First-principles data

[MACE-MPA-0 (machine-learned potential)] cubic perovskite PTO: volume = 12.6 Å³/atom [observed: PbTiO3 (P4mm): volume 12.63 Å³/atom (diffraction)]